{"formula": "SmPtSi3", "sg": "I4mm", "case": "-1% biaxial strain in the (001) plane", "xc": "PBE", "electronic density of states near the Fermi level (within about 0.2 eV) [states/eV per atom]": 1.738, "spin polarisation in the vicinity of the Fermi level [%]": 84.06, "largest local spin magnetic moment μ_spin [μB]": 5.390, "elastic strain energy [meV per atom]": 1.890, "mean in-plane stress (negative in compression) [GPa]": -1.643}
{"formula": "MnCoPtNi", "sg": "Pmmm, No. 47", "case": "biaxially strained by +3% in the (001) plane", "xc": "PBEsol", "mean atomic volume [A^3/atom]": 12.3}
{"formula": "tin triphosphide", "sg": "R-3m, No. 166", "experiment": "volume 20.65 Å³/atom (diffraction)", "xc": "PET-MAD-S 1.6 (machine-learned potential)", "mean atomic volume [A^3/atom]": 20.9}
{"formula": "Zr2SnMoTe8", "sg": "P2/m", "xc": "HSE06", "remark": "not the ground state", "magnetization M [μB/atom]": 0.13}
{"formula": "NiPS3", "sg": "C2/m", "xc": "PBE+D3(BJ)", "smallest first-neighbour distance of nickel [Å]": 2.406, "maximum distance from Ni to its first-shell neighbors [Å]": 2.410}
{"formula": "Ga₄Al₂N₅Sb", "sg": "P3m1, No. 156", "xc": "PBE", "mean atomic volume [A^3/atom]": 14.2}
{"formula": "Mo3CrS4Se4", "sg": "P3m1", "case": "-1.6% uniaxial strain along [11-20]", "xc": "GFN1-xTB (tight binding)", "remark": "doubtful: it relaxed to a cell whose proportions differ from the given one's by over 8%", "calculated bandgap energy [eV]": 0.00}
{"formula": "GaAlO₃", "sg": "R32, No. 155", "case": "ordered R32 structure with 88% unlike-atom pairs", "xc": "BLYP", "remark": "doubtful: it includes the strain energy of another functional's geometry", "formation enthalpy [eV per atom]": -2.44}
{"formula": "Sn₂SSe", "sg": "Pmm2, No. 25", "case": "[001] axis strained uniaxially by +0.75%", "xc": "PBE", "elastic strain energy [meV per atom]": 0.142, "uniaxial stress σ (positive in tension) [GPa]": 0.239}
{"formula": "Pb₂MnCuO₄", "sg": "P4/mmm, No. 123", "xc": "PBE", "formation enthalpy [eV per atom]": -1.09}
{"formula": "MoTeSe", "sg": "P3m1, No. 156", "xc": "LDA", "mean carrier speed at the Fermi energy [10⁵ m/s]": 2.874}
{"formula": "LaAgOSe", "sg": "P3m1", "xc": "PBE", "mean atomic volume [A^3/atom]": 24.0}
{"formula": "Be₁₅Zr₆Ni₈", "sg": "Fm-3m, No. 225", "xc": "PBE", "mean atomic volume [A^3/atom]": 11.6}
{"formula": "Ti₃C₂", "sg": "R3m, No. 160", "case": "biaxially strained by +3% in the (0001) plane", "xc": "LAK", "electronic density of states near the Fermi level (within about 0.2 eV) [states/eV per atom]": 0.450, "elastic strain energy [meV per atom]": 31.44, "mean in-plane stress (negative in compression) [GPa]": 12.43}
{"formula": "GaAlNAs", "sg": "Pmm2", "xc": "PBE", "electronic density of states near the Fermi level (within about 0.2 eV) [states/eV per atom]": 0.163, "mean carrier speed at the Fermi energy [10⁵ m/s]": 4.743}
{"formula": "NbW₃S₂Se₆", "sg": "P3m1, No. 156", "xc": "r2SCAN+rVV10", "electronic density of states near the Fermi level (within about 0.4 eV) [states/eV per atom]": 0.218}